burnt lime, +0.8% uniaxial strain along [110] by rigid-ion Morse (force field) => V/N 13.6 A^3/atom [lab value: unstrained CaO (Fm-3m): volume = 13.91 Å³/atom (diffraction)]